DFT results

We ran DFT-r2SCAN on EuNi5As3 [Cmcm] and found that its ΔH_f is -0.58 eV per atom.
When Y2PtGeSi [C2/m, monoclinic] is calculated with DFT-r2SCAN (remark: metallic, and in good metals electrons carry most of the heat), the bulk/shear modulus ratio is 1.79, the longitudinal sound velocity is 4.83 km/s, the shear-wave speed c_s is 2.73 km/s, the average acoustic velocity is 3.04 km/s, the Debye temperature is 331 K and the amorphous limit of the lattice thermal conductivity is 0.77 W/m-K.
In experiments on Pb6Sb6S17 (P21212), the volume is 24.61 Å³/atom (diffraction). When Pb6Sb6S17 [P2_12_12, orthorhombic] is calculated with DFT-r2SCAN, the V/N is 25.4 Å^3/atom.
When Cs2(C6HO4Cl2)2(C6H2O4Cl2)·6H2O [P-1] is calculated with r²SCAN+rVV10, the elastic stiffness C45 is 1.6 GPa, the elastic stiffness C46 is 1.0 GPa and the elastic stiffness C56 is 0.2 GPa.
When NaBaFeH6 [F-43m, cubic] is calculated with DFT-HSE06, the calculated band-gap energy is 3.13 eV.
We ran DFT-r2SCAN on La2Pd4Si3P [P4mm, tetragonal] and found that its lightness (L*) is 72, its a* is 0.00, its CIELAB b* is 2 and its C* (CIELAB color) is 2.
We ran DFT-r2SCAN on CaZn2WN4 [Pmn2_1, orthorhombic] and found that its band gap pressure coefficient is 17.2 meV/GPa, its calculated band gap volume deformation potential is -2.20 eV, its calculated V(∂E_g^dir/∂V) is -0.76 eV and its bulk modulus B is 128 GPa.
We ran r²SCAN+rVV10 on C28H22Br4O4 [P-1, triclinic] and found that its energy above the ground-state hull is 214 meV/atom, its atomization energy per atom is 5.03 eV per atom and its mass per unit volume is 2.08 g cm⁻³.
We ran DFT-r2SCAN on Mn2Pd6B [Fm-3m, cubic] and found that its occupation n_3d per Mn atom is 5.4, its E_F-referenced center of mass of the occupied Mn 3d partial DOS is -3.23 eV, its occupation n_4d per Pd atom is 9.3, its E_F-referenced center of mass of the occupied Pd 4d partial DOS is -3.09 eV, its occupation n_2p per B atom is 2.3 and its E_F-referenced center of mass of the occupied B 2p partial DOS is -5.25 eV.
When K2TlUCl6 [C2/m, monoclinic] is calculated with DFT-HSE06, the max. abs. magnetic moment per U atom (within atomic spheres) is 2.72 Bohr magnetons.
When ordered Zr2.5Ti0.5Au [P-4m2, tetragonal] is calculated with DFT-r2SCAN, the principal component of the electric field gradient at the titanium site is 0.79 ×10²¹ V/m², the EFG asymmetry parameter η at the Ti site is 0.00, the Ti quadrupolar coupling constant C_Q (absolute value) is 4.70 MHz and the highest Ti NQR frequency is 1.01 MHz.
When Li8Be5(BO3)6 [P-1, triclinic] is calculated with DFT-r2SCAN, the energy above the ground-state hull is 3 meV/atom, the atomization energy per atom is 5.89 eV per atom and the mass per unit volume is 2.41 g cm⁻³.